Calculated properties

r2SCAN predicts that Te in P3121 (at 1 GPa) has an atomic volume of 34 Å³/atom. As measured, Te (P3121) at ambient pressure has a volume of 33.94 Å³/atom (diffraction).

MACE-MPA-0 (machine-learned potential) gives the calcium zinc oxide Ca₃ZnO₄ in No. 65 (uniaxial [001] strain of -1.6%) an atomic volume of 13 Å³/atom.

optB88-vdW predicts that ordered HgS₀.₂₅Se₀.₂₅Te₀.₅ in No. 121 (uniaxial [110] strain of +1.2%) has an atomic volume of 33 Å³/atom.

LDA gives AlB2-type ScZn₂ an atomic volume of 16 Å³/atom.

vdW-DF-C09 gives Rb2LiInBr2Cl4 in P-1 an atomic volume of 27 Å³/atom.

HSE06 predicts that LiFeSeS in No. 24 (remark: not the ground state; doubtful) has an atomic volume of 19 Å³/atom.

PET-OMat-S (machine-learned potential) predicts that ordered Hf₁.₅Ti₀.₅Sn in No. 42 has an atomic volume of 22 Å³/atom.

r2SCAN gives Ga₆N₂P₃As in No. 156 an atomic volume of 18 Å³/atom.

PBEsol predicts that Li2ZnSiS4 in Pmn21 has an atomic volume of 19 Å³/atom.

LDA gives ordered Sn₀.₄₃₇₅Ge₀.₃₇₅Si₀.₁₈₇₅ in No. 6 an atomic volume of 26 Å³/atom.

mBEEF predicts that Sr₂Mg₂HfScPt₄ in No. 21 has an atomic volume of 22 Å³/atom.

HSE06 gives SrH4O2Br2 in C2/m an atomic volume of 22 Å³/atom.

MACE-MPA-0 (machine-learned potential) gives the strontium aluminum niobium oxide Sr₂AlNbO₆ in No. 123 an atomic volume of 13 Å³/atom.

r2SCAN predicts that the strontium hafnium oxide SrHfO₃ in No. 63 (biaxial ε_∥ = +1%, (001) plane) has an atomic volume of 14 Å³/atom.

PBEsol predicts that CdBe₄S₂Se₃ in No. 44 (uniaxial [010] strain of -1.5%) has an atomic volume of 17 Å³/atom.

LDA gives B2 AuZn in Pm-3m an atomic volume of 15 Å³/atom. In experiments on it, the volume is 16.23 Å³/atom (diffraction).

MS0 gives the scandium titanium palladium nitride ScTi₂PdN in No. 140 an atomic volume of 15 Å³/atom.

PBEsol predicts that the rubidium potassium gold arsenide RbK₄AuAs₂ in No. 166 has an atomic volume of 32 Å³/atom.

HSE06 gives GaAl3SbAs3 in Pmm2 an atomic volume of 24 Å³/atom.

PBEsol gives Au₃Cu intermetallic in No. 221 (biaxial ε_∥ = +2%, (110) plane) an atomic volume of 16 Å³/atom. As measured, unstrained Au3Cu (Pm-3m) has a volume of 17.07 Å³/atom (diffraction).

PET-MAD-S 1.6+D3(BJ) (machine-learned potential) predicts that AcHgO6I in P312 (+2% biaxial strain in the (10-10) plane) has an atomic volume of 16 Å³/atom.

HSE06 gives RhCu₂Al₃ intermetallic in No. 164 an atomic volume of 13 Å³/atom.

PBEsol gives Ga₂AlN₂As in No. 156 (at 2 GPa) an atomic volume of 14 Å³/atom.

r²SCAN-L predicts that the lithium hafnium fluoride Li₂HfF₆ in No. 162 has an atomic volume of 11 Å³/atom. Experimentally, it has a volume of 11.06 Å³/atom (293 K, diffraction).

r²SCAN+D3(BJ)-ATM predicts that the lithium palladium oxide Li₂PdO₃ in No. 12 has an atomic volume of 9 Å³/atom.

PET-OMat-S (machine-learned potential) gives TaMo₅ intermetallic in No. 65 (at 15 GPa) an atomic volume of 15 Å³/atom.

r²SCAN+D3(BJ) predicts that I₈BrCl₃ in No. 1 (remark: doubtful: it relaxed to a cell whose proportions differ from the given one's by over 8%) has an atomic volume of 39 Å³/atom.

TM gives the platinum rhodium silicide PtRhSi in No. 216 an atomic volume of 15 Å³/atom.

PBEsol predicts that Li2YGaTe4 in I-4 has an atomic volume of 33 Å³/atom.

LDA predicts that FeIr₂Mg₃ intermetallic in No. 123 (remark: not the ground state) has an atomic volume of 14 Å³/atom.

PBEsol+D3 predicts that ordered LiMg₀.₅Zn₀.₅H₃ in No. 146 (at 12 GPa) has an atomic volume of 7 Å³/atom.

r2SCAN predicts that the potassium cobalt oxide KCoO₂ in No. 129 (biaxial ε_∥ = -2%, (001) plane) (remark: not the ground state) has an atomic volume of 14 Å³/atom. In experiments on unstrained KCoO2 (P4/nmm), the volume is 14.36 Å³/atom (diffraction).